DFT results

optPBE-vdW run on Sn₄SiCGe₄ (space group #1), -1% equibiaxial strain in (001) finished: calculated band-gap energy = 0.00 eV
r²SCAN run on In2AlAs3 (space group I4/mmm) finished: enthalpy of formation = -0.16 eV atom⁻¹
rSCAN run on Mn₃B₄ (space group #71) finished: density of states within about 0.2 eV of the Fermi energy = 0.280 states/eV per atom, degree of spin polarisation around E_F = 7.62 %, maximum atom-resolved spin moment = 2.554 μ_B [experiment: ordered moment = 0.44 μB (powder, for Mn, Mn at 4(g) site, neutron diffraction)]
GGA-PBEsol run on Nb (space group Im-3m) finished: reflectivity at 589 nm = 55.63 %, k (589 nm) = 3.310, n(193 nm) = 0.733, k (193 nm) = 2.730 [experiment: refractive index = 2.27 (at 633 nm)]
r²SCAN run on gamma-MnS (space group P63mc), at 0.5 GPa (remark: not the ground state) finished: maximum atom-resolved spin moment = 4.375 μ_B [experiment: MnS (wurtzite, P63mc) at ambient pressure: ordered moment = 5 μB (for Mn)]
SevenNet-l3i5 (machine-learned potential) run on EuCu₂Al (space group #166) finished: enthalpy of formation = -0.26 eV atom⁻¹
BLYP run on RbFeO₆I (space group #149), at 5 GPa finished: maximum atom-resolved spin moment = 1.631 μ_B
HSE06+D3 run on Bi₂Te₃ (space group #5) finished: calculated band-gap energy = 0.82 eV [experiment: Bi2Te3 (rhombohedral tetradymite, R-3m): band gap = 0.17 eV]